First-principles data

orthorhombic Ru<sub>2</sub>Si in Pnma by BEEF-vdW -> formation energy from the elements -0.40 eV atom⁻¹
rhombohedral HgCaBr<sub>2</sub> in R-3m by LDA (remark: doubtful: it relaxed to a cell whose proportions differ from the given one's by over 8%) -> formation energy from the elements -1.65 eV atom⁻¹
ZrMnZn3Cu in R3m by PET-OMat-S (machine-learned potential) -> formation energy from the elements -0.14 eV atom⁻¹
ScVFe2 in P4/mmm by r²SCAN+rVV10 (remark: doubtful: it includes the strain energy of another functional's geometry) -> formation energy from the elements 0.04 eV atom⁻¹
La2Rh2In in Cmce by PBEsol -> formation energy from the elements -0.68 eV atom⁻¹
Y5W2S12 in C2/m by PET-OMat-S (machine-learned potential) -> formation energy from the elements -1.52 eV atom⁻¹
Sc4PtNi2Au in R-3m by r2SCAN -> formation energy from the elements -0.79 eV atom⁻¹
monoclinic PbMgS<sub>2</sub> in C2/m by r2SCAN -> formation energy from the elements -1.11 eV atom⁻¹
EuZn2SiGe in Cmcm by PBEsol -> formation energy from the elements -0.44 eV atom⁻¹
tetragonal CoFe<sub>2</sub>B<sub>2</sub> in P4/mbm by PET-OMat-S (machine-learned potential) -> formation energy from the elements -0.28 eV atom⁻¹
cubic NiCo<sub>3</sub>Ir<sub>4</sub>Zr<sub>4</sub>Hf<sub>4</sub> in P-43m by SevenNet-l3i5 (machine-learned potential) (remark: not the ground state) -> formation energy from the elements -0.64 eV atom⁻¹
monoclinic BiAgBaTe<sub>3</sub> in P2<sub>1</sub>/m by PET-OMat-S+D3(BJ) (machine-learned potential) -> formation energy from the elements -0.70 eV atom⁻¹
orthorhombic scandium(III) telluride in Fddd by LDA (remark: doubtful: it includes the strain energy of another functional's geometry) -> formation energy from the elements -1.22 eV atom⁻¹
rhombohedral GaZn<sub>2</sub>Ag in R3m by MACE-MPA-0 (machine-learned potential) -> formation energy from the elements -0.01 eV atom⁻¹
tetragonal In<sub>3</sub>Pd<sub>4</sub>Hf in I4/mmm by PBEsol -> formation energy from the elements -0.63 eV atom⁻¹
rhombohedral PbGa<sub>2</sub>Br<sub>6</sub> in R3 by rev-vdW-DF2 -> formation energy from the elements -1.03 eV atom⁻¹
orthorhombic W<sub>2</sub>Ir<sub>2</sub>ZrHf in Imm2 by optB88-vdW -> formation energy from the elements -0.50 eV atom⁻¹
tetragonal TaCaGe in P4/nmm by LDA (remark: doubtful: it includes the strain energy of another functional's geometry) -> formation energy from the elements -0.48 eV atom⁻¹
La3Pt2Ge4 in C2/m by r²SCAN+D3(BJ)-ATM (remark: doubtful: it includes the strain energy of another functional's geometry) -> formation energy from the elements -1.12 eV atom⁻¹
monoclinic CoGe in C2/m by r2SCAN -> formation energy from the elements -0.09 eV atom⁻¹
monoclinic Al<sub>2</sub>Ti<sub>8</sub>CN<sub>3</sub>O<sub>2</sub> in Cm by r2SCAN -> formation energy from the elements -1.73 eV atom⁻¹
1T-TiS2 in P-3m1 by rev-vdW-DF2 -> formation energy from the elements -1.47 eV atom⁻¹; vs observed: formation enthalpy -426.9 kJ/mol (powder, combustion calorimetry)
monoclinic NiCu<sub>3</sub>RuCoW<sub>2</sub> in C2/m by r2SCAN -> formation energy from the elements 0.31 eV atom⁻¹
tetragonal CuScY in P4/nmm by PBEsol -> formation energy from the elements -0.15 eV atom⁻¹